DFT results

Q: What does SCAN give for Cl substituting for Se (site 3 of 3) in Sn4S5Se3 (Pm) (1 in 6)?
A: The computed widest gap near the Fermi level is 0.843 eV and the computed gap between filled and empty levels is 0.000 eV.
Experimentally, undoped SnS1.25Se0.75 (alloy, P-3m1) has an optical gap of 1.71 eV (300 K, piezoreflectance).

Q: What does DFT-LDA give for the (010) face of baddeleyite (ZrO$_{2}$) (d$_{slab}$ = 5.2 Å) (remark: doubtful: it includes the strain energy of another functional's geometry)?
A: The surface energy is 2.56 J/m².
When ZrO2 (monoclinic, P21/c) is measured, the mean surface energy is 1.9 J/m² (surface enthalpy, derived from experimental data).

Q: What does WC give for ordered NbAs$_{0.5}$P$_{0.5}$ (Imm2, #44) (remark: doubtful: it includes the strain energy of another functional's geometry)?
A: The formation energy is -0.90 eV per atom.

Task: estimate the DFT-LDA result for the (11$\bar{2}$0) face of hexagonal ZnTe (P6$_{3}$mc, #186) (d$_{slab}$ = 4.2 Å).
Answer: mean distance to the nearest neighbour 2.527 Å, distance between the film's outermost nuclei 2.546 Å and shortest distance between two atoms 2.527 Å

Q: What does DFT (PBEsol) give for Ba$_{2}$TaSnO$_{6}$ (P4/mmm, #123)?
A: The bulk modulus is 136 GPa.

Task: estimate the DFT (PBE) result for the (010) face of CoWP (Pnma, #62) (d$_{slab}$ = 5.6 Å).
Answer: mean distance to the nearest neighbour 2.280 Å, distance between the film's outermost nuclei 4.205 Å and shortest distance between two atoms 2.195 Å

Task: estimate the HSE06@PBE result for the (11$\bar{2}$0) face of CdAl$_{2}$HfO$_{6}$ (P$\bar{3}$m1, #164) (d$_{slab}$ = 3.4 Å).
Answer: electron affinity 3.34 eV

Q: What does PBE+D3(BJ) give for W$_{2}$Mo$_{2}$S$_{5}$Se$_{3}$ (Cm, #8)?
A: The mean spacing of the layers is 6.173 Å.

Q: What does DFT (PBE) give for neutral V$_{\mathrm{Ga}}$ (site 2 of 3) in Y$_{2}$CoGa$_{8}$ (P4/mmm, #123) (cell size N$_{atoms}$ = 33)?
A: The density of states within about 0.4 eV of the Fermi level is 0.344 states/eV per atom.

Q: What does PET-OMat-S (machine-learned potential) give for ZrRuSi$_{2}$ (Pmc2$_{1}$, #26)?
A: The formation energy is -0.55 eV per atom.

Task: estimate the DFT (PBEsol) result for the (11$\bar{2}$0) face of B$_{2}$NP (R3m, #160) (d$_{slab}$ = 5.8 Å).
Answer: ionization potential 5.40 eV

Q: What does DFT (PBE) give for MgTiAgTl (F$\bar{4}$3m, #216)?
A: The lattice constant a is 6.803 Å, the density is 8.111 g/cm³, the mean distance to the nearest neighbour is 2.946 Å and the shortest distance between two atoms is 2.946 Å.

Q: What does r2SCAN meta-GGA give for Sn substituting for Al (site 2 of 2) in InAl2N3 (Cmc21) (1 in 8)?
A: The lattice constant a is 3.265 Å, the lattice constant b is 17.45 Å, the lattice constant c is 5.242 Å, the mean distance from the doped site to its 4 nearest neighbours is 2.078 Å and the change in volume per atom is 4.527 %.

Task: estimate the DFT (PBEsol) result for the (100) face of KLiZnS$_{2}$ (I$\bar{4}$m2, #119) (d$_{slab}$ = 7.8 Å).
Answer: surface energy 0.46 J/m²

Q: What does MACE-MPA-0 (machine-learned potential) give for CoNi2Si4Ge2 (Imm2)?
A: The transverse speed of sound in a polycrystal is 2.913 km/s and the elastic Debye temperature is 404.1 K.

Task: estimate the DFT (PBE) result for HfTiSi2O8 (Immm).
Answer: mean distance from Hf to its 6 nearest neighbours 2.057 Å

Task: estimate the DFT (PBE) result for the (100) face of α-WP$_{2}$ (d$_{slab}$ = 11.2 Å).
Answer: mean distance to the nearest neighbour 2.421 Å, distance between the film's outermost nuclei 9.516 Å and shortest distance between two atoms 2.249 Å

Q: What does HSE06@PBE give for Ba$_{2}$LaNbO$_{6}$ (C2/m, #12)?
A: The computed band gap is 5.04 eV.

Q: What does PET-OMAD-S (machine-learned potential) give for Ga$_{2}$AlPAs$_{2}$ (P3m1, #156)?
A: The formation energy is -0.39 eV per atom.

Q: What does r2SCAN0 give for Si$_{3}$C$_{5}$ (P$\bar{4}$3m, #215)?
A: The computed widest gap near the Fermi level is 3.236 eV and the computed gap between filled and empty levels is 3.236 eV.

Task: estimate the HSE06 hybrid DFT result for the (11$\bar{2}$0) face of rhombohedral GeTe (d$_{slab}$ = 4.2 Å).
Answer: computed band gap 0.98 eV
In the lab, bulk GeTe (R3m) shows an optical gap of 0.5 eV.

Task: estimate the RPBE result for W$_{2}$AuAl$_{5}$ (P4/mmm, #123).
Answer: density of states within about 0.4 eV of the Fermi level 0.278 states/eV per atom

Task: estimate the DFT (PBEsol) result for the (010) face of ordered Cd$_{0.5}$Zn$_{0.5}$Te (Cm, #8) (d$_{slab}$ = 11.1 Å).
Answer: electron affinity 3.72 eV

Task: estimate the DFT (PBE) result for Al$_{\mathrm{Ge}}$ (next to 3 Pd and 6 Ti) in TiPdGe (P31m, #157) (substituted fraction x = 1/9).
Answer: lattice constant a 6.669 Å, lattice constant c 3.716 Å, mean distance from the doped site to its 9 nearest neighbours 2.666 Å and change in volume per atom 0.205 %

Task: estimate the rev-vdW-DF2 result for a two-dimensional (2D) nanosheet of SnPtS$_{2}$Se$_{2}$ (C2/m, #12) (1 ML).
Answer: electron affinity 4.80 eV

Task: estimate the DFT (PBE) result for the (11$\bar{2}$0) face of LaLuO$_{3}$ (P3m1, #156) (d$_{slab}$ = 7.5 Å).
Answer: mean distance to the nearest neighbour 2.179 Å, distance between the film's outermost nuclei 6.019 Å and shortest distance between two atoms 2.107 Å

Task: estimate the DFT (PBE) result for Al$_{\mathrm{Si}}$ (next to 2 Co and 2 Ni) in Co$_{3}$Ni$_{2}$Si$_{10}$ (C2/m, #12) (dopant: Al, 5%).
Answer: density of states within about 0.4 eV of the Fermi level 0.254 states/eV per atom

Task: estimate the SevenNet-0 (machine-learned potential) result for the (110) surface of MgO (Fm-3m) (19.3 Å film).
Answer: surface energy 2.12 J/m²
As measured, MgO (Fm-3m) has a surface energy of 1.2 J/m² (experimental).

Task: estimate the HSE06 hybrid DFT result for w-BN.
Answer: computed band gap 6.55 eV
Experimentally, BN (hexagonal (h-BN), P63/mmc) has a band gap of 5.8 eV (reflection).

Task: estimate the DFT (PBE) result for the (111) face of L12 Ni$_{3}$Fe (d$_{slab}$ = 8.2 Å).
Answer: surface energy 2.02 J/m²

Q: What does PBE+D3 give for the (100) face of ordered GaP$_{0.5}$As$_{0.5}$ (C2/m, #12) (d$_{slab}$ = 13.1 Å)?
A: The electron affinity is 4.46 eV.

Q: What does MACE-MPA-0 (machine-learned potential) give for ordered Hf$_{0.5}$Ti$_{0.5}$Se$_{2}$ (Pc, #7)?
A: The lowest optical phonon at the zone centre (negative if imaginary) is 52.10 cm⁻¹.